Lattice constant c: theory against experiment

D1a WNi4
- calculated, DFT (PBE): 3.555 Å
- calculated, r2SCAN meta-GGA: 3.515 Å
- calculated, DFT (PBEsol): 3.51 Å
- measured: 3.533 Å (β, D1a MoNi4-type)
- measured: 3.55 Å (body-centred tetragonal)

CaH12O6Br2 (P321)
- calculated, DFT (PBEsol): 3.921 Å
- measured: 3.98 Å (J1_3 type)
- measured: 4.016 Å (diffraction)

Mg2CoH5 (P4/nmm)
- calculated, r2SCAN meta-GGA: 6.52 Å
- calculated, HSE06 hybrid DFT: 6.509 Å
- measured: 6.593 Å (Mg2CoH5 type)

La3CuGeS7 (P63)
- calculated, DFT (PBEsol): 5.818 Å
- calculated, r2SCAN meta-GGA: 5.917 Å
- measured: 5.83 Å (hexagonal)

D022-Mn3Ga (I4/mmm)
- calculated, r2SCAN meta-GGA: 7.312 Å
- measured: 7.113 Å (D0_22, polycrystal, annealed at 400 C, XRD Rietveld refinement)
- measured: 7.098 Å (Al3Ti type, powder, 300 K, XRD Rietveld refinement)

C14 Laves phase TaFe2
- calculated, PBE0: 8.027 Å
- calculated, r2SCAN meta-GGA: 7.907 Å
- calculated, DFT (PBEsol): 7.734 Å
- calculated, DFT (PBE): 7.849 Å
- calculated, DFT-LDA: 7.635 Å
- measured: 7.84 Å (MgZn2 type (C14))

Ba6Ga5N (R-3c)
- calculated, r2SCAN meta-GGA: 41.95 Å
- measured: 41.965 Å (trigonal)

hexagonal GeSb4Te7 (P-3m1)
- calculated, DFT (PBE): 24.36 Å
- calculated, rev-vdW-DF2: 23.65 Å
- calculated, rVV10: 23.94 Å
- calculated, r2SCAN+rVV10: 24.09 Å
- measured: 23.852 Å (trigonal)
- measured: 23.65 Å (hexagonal)

BaZn2Si2 (I4/mmm)
- calculated, DFT (PBEsol): 9.995 Å
- calculated, r2SCAN meta-GGA: 10.11 Å
- measured: 10.2 Å

GdTlTe2 (R-3m)
- calculated, DFT (PBEsol): 23.97 Å
- measured: 24.23 Å (α-NaFeO2 type)

Tm2Ni2Sn (P4/mbm)
- calculated, DFT (PBE): 3.604 Å
- measured: 3.628 Å (X-ray diffraction)

tetragonal Mn2B (I4/mcm)
- calculated, PBE0: 4.682 Å
- calculated, DFT-LDA: 4.027 Å
- calculated, HSE06 hybrid DFT: 4.684 Å
- calculated, r2SCAN meta-GGA: 4.229 Å
- calculated, BLYP: 4.228 Å
- measured: 4.208 Å (CuAl2 type, X-ray diffraction)
- measured: 4.21 Å (CuAl2 type (C16))
- measured: 4.209 Å (tetragonal)